First-principles data

Y₂GeSiO₇ (No. 8) (on the lattice of La2GeSiO7) was studied in PBE, where its modulus of rigidity (Hill average) equals 42.22 GPa and its Young's modulus (Voigt–Reuss–Hill average) equals 105.8 GPa. Within r2SCAN, AlBSb2 (R3m) (+1.5% biaxial strain in the (0001) plane) is found to have an average volume per atom of 24.4 Å^3/atom. FeCoNi2 (Fm-3m) was studied in PBEsol, where its unit-cell parameter a equals 5.563 Å, its mass density equals 8.959 g/cm3 and its average nearest-neighbor distance ⟨dNN⟩ equals 2.409 Å. Within LDA, BaSrTiSnO₆ (No. 25) is found to have a heat of formation of -3.04 eV/atom. SnGeTiSiO8 (Imm2) was studied in r2SCAN, where its conduction-band effective mass equals 1.63 mₑ. In2Hf2O7 (C2/m) was studied in PBE, where its Debye temperature ΘD from the average sound velocity equals 262.4 K. ordered ZnS₀.₆Te₀.₄ (No. 5) (+3% uniaxial strain along [010]) was studied in PBEsol, where its distance from S to its farthest first-shell neighbor equals 2.373 Å and its mean ε_trans equals -1.063 %. FeNiN (No. 123) was studied in PBE, where its unit-cell parameter a equals 2.805 Å, its unit-cell parameter c equals 3.724 Å, its mass density equals 7.284 g/cm3, its average nearest-neighbor distance ⟨dNN⟩ equals 1.902 Å, its minimum distance from Ni to its nearest neighbors equals 1.862 Å and its distance from Ni to its farthest first-shell neighbor equals 1.862 Å. In the lab, FeNiN (P4/mmm) shows a = 2.83, c = 3.713 Å (filled-up AuCu I type (tP3)). Within PBE0@PBE, Li7Ag2N3 (R-3m) (+5.4% shear strain between [1-100] and [0001]) is found to have a calculated energy gap of 2.19 eV. Within MACE-MPA-0 (machine-learned potential), Ta₃WVC₅ (No. 44) is found to have an average volume per atom of 10.7 Å^3/atom. Within PBE, Re11MnC4 (Amm2) is found to have a unit-cell parameter a of 15.13 Å, a b of 2.792 Å and a unit-cell parameter c of 9.247 Å. elemental mercury (No. 191) (-1.6% uniaxial strain along [0001]) was studied in r2SCAN, where its average volume per atom equals 27.2 Å^3/atom. Measurements on unstrained Hg (P21/c) find a volume of 45.13 Å³/atom (diffraction). Within PBE, WMoS4 (P-6m2) (+1.5% biaxial strain in the (0001) plane, other dimensions held) (remark: doubtful: it includes the strain energy of another functional's geometry) is found to have an E(ε) − E(0) of -6.314 meV atom⁻¹. Ti2Al3C4 (P63/mmc) was studied in PET-MAD-S 1.6 (machine-learned potential), where its softest optical mode frequency at q = 0 (negative if unstable) equals 67.99 cm^-1. AlBiO₄ (No. 154) was studied in HSE06, where its calculated energy gap equals 2.80 eV. Within PBE, ordered In₀.₅Al₀.₅N (No. 156) (-1% uniaxial strain along [0001]) is found to have an average volume per atom of 13.2 Å^3/atom. PdNi (P-3m1) (-3% biaxial strain in the (0001) plane) was studied in PBEsol, where its average volume per atom equals 12.3 Å^3/atom. Ca₃ZnS₄ (No. 221) was studied in HSE06, where its calculated lowest direct bandgap equals 0.329 eV. ordered CdS₀.₇₅Se₀.₂₅ (No. 156) was studied in PBE, where its average volume per atom equals 27.0 Å^3/atom. Within RPBE, CaHfCd6 (P4/mmm) (-1.6% uniaxial strain along [100]) is found to have a calculated energy gap of 0.00 eV. TaZrN₂ (No. 187) was studied in PET-OMat-S (machine-learned potential), where its modulus of rigidity (Hill average) equals 169.8 GPa, its Young's modulus (Voigt–Reuss–Hill average) equals 419.8 GPa, its C11 equals 494.7 GPa, its C12 equals 126.6 GPa, its C13 equals 137.2 GPa and its C33 equals 607.3 GPa. CoNi₃Si₄ (No. 6) (+1% uniaxial strain along [010]) was studied in PBEsol, where its average volume per atom equals 11.7 Å^3/atom. ordered AlAs₀.₅P₀.₅ (No. 156) (P3m1 order with 33% unlike pairs) was studied in PET-OMat-S (machine-learned potential), where its heat of formation equals -0.55 eV/atom. Within LAK, rock-salt cesium iodide (-3% biaxial strain in the (001) plane) is found to have a softest optical mode frequency at q = 0 (negative if unstable) of 62.89 cm^-1.